Simulation summary

- TiNbRu4Rh2Al4 [No. 12]: HISS density of states within about 0.4 eV of the Fermi energy 0.181 states/eV per atom, formation energy referenced to the Cmmm phases of TiRu2RhAl2 and NbRu2RhAl2 -11.79 meV per atom
- Na2ZnSiS2Se2 [No. 42]: HSE06 electron effective mass m* 0.24 m_0
- Ti3WO8 [No. 71]: r2SCAN (remark: without LO-TO splitting) highest Γ-point phonon frequency 689 cm^-1
- Fr5CuO2Te [No. 123], biaxially strained by -2% in the (110) plane: HISS calculated direct band gap 1.986 eV
- BaAgZn2Ga [No. 44]: r2SCAN largest Ag–ligand distance in the first coordination shell 2.670 Å
- Ta2Co [No. 140], biaxially strained by -1% in the (110) plane: vdW-DF-cx (remark: doubtful: the average over energy may be far from the value at the Fermi level itself, and can even change the other way) density of states within about 0.2 eV of the Fermi energy 0.837 states/eV per atom
- CoPt2Cu [No. 123]: PBEsol bulk modulus B 239 GPa
- AlRu [No. 11], using the AlCu cell parameters: r2SCAN+SOC calculated band gap Eg 0.0 eV [experiment: unstrained AlRu (Pm-3m): band gap 0 eV (metallic, no gap)]
- BaCaPtO3 [No. 12]: r2SCAN (remark: doubtful) electron effective mass m* 0.44 m_0
- NaCN [Pnma]: HSE06 average volume per atom 27 Å3/atom
- SnSiO4 [P2221]: r2SCAN hole conductivity effective mass (directional harmonic mean) 2.853 m_0
- MgVO3 [No. 63]: r2SCAN+D3(BJ)-ATM average volume per atom 14 Å3/atom [experiment: MgVO3 (Cmmm): volume 13.88 Å³/atom (diffraction)]
- VPdGa2 [No. 123]: r2SCAN-L density of states within about 0.2 eV of the Fermi energy 0.576 states/eV per atom, mean carrier speed at the Fermi energy 3.642 10⁵ m/s
- Zn2Y [No. 227]: LDA density of states within about 0.2 eV of the Fermi energy 0.663 states/eV per atom
- La2NSeF [No. 12]: BLYP (remark: doubtful: it includes the strain energy of another functional's geometry) formation energy from the elements -2.5 eV atom⁻¹
- KMgSb [No. 129]: GW (G0W0@r2SCAN) calculated direct band gap 2.402 eV
- FeRuAl4 [Cmmm]: r2SCAN bulk modulus B 174 GPa
- MgAg2Cu [No. 139], biaxially strained by -2.4% in the (110) plane: LDA (VWN) density of states within about 0.2 eV of the Fermi energy 0.294 states/eV per atom, mean carrier speed at the Fermi energy 12.06 10⁵ m/s
- carbon (C) [No. 166], uniaxially strained by +1.2% along [0001]: vdW-DF-C09 average volume per atom 9 Å3/atom [experiment: unstrained C (Fd-3m): volume 5.67 Å³/atom (293 K, diffraction)]
- CdHe2SnF6 [No. 225]: LDA calculated band gap Eg 3.8 eV
- K2NiF4-type Rb2MgF4 [No. 139], [100] axis strained by +3%, remaining dimensions unchanged: DD-PBE0 (remark: doubtful: the differences between the cells may be largely numerical noise or rounding) calculated band gap Eg 11.8 eV
- Cs3BS2O [No. 6]: PBEsol average high-frequency dielectric constant 2.430, long-wavelength refractive index n∞ averaged over polarisation directions 1.559
- CuAg3Br4 [P-43m]: PBEsol formation energy from the elements -0.4 eV atom⁻¹
- Li2RaSnSe4 [I-42m]: r2SCAN electron effective mass m* 0.49 m_0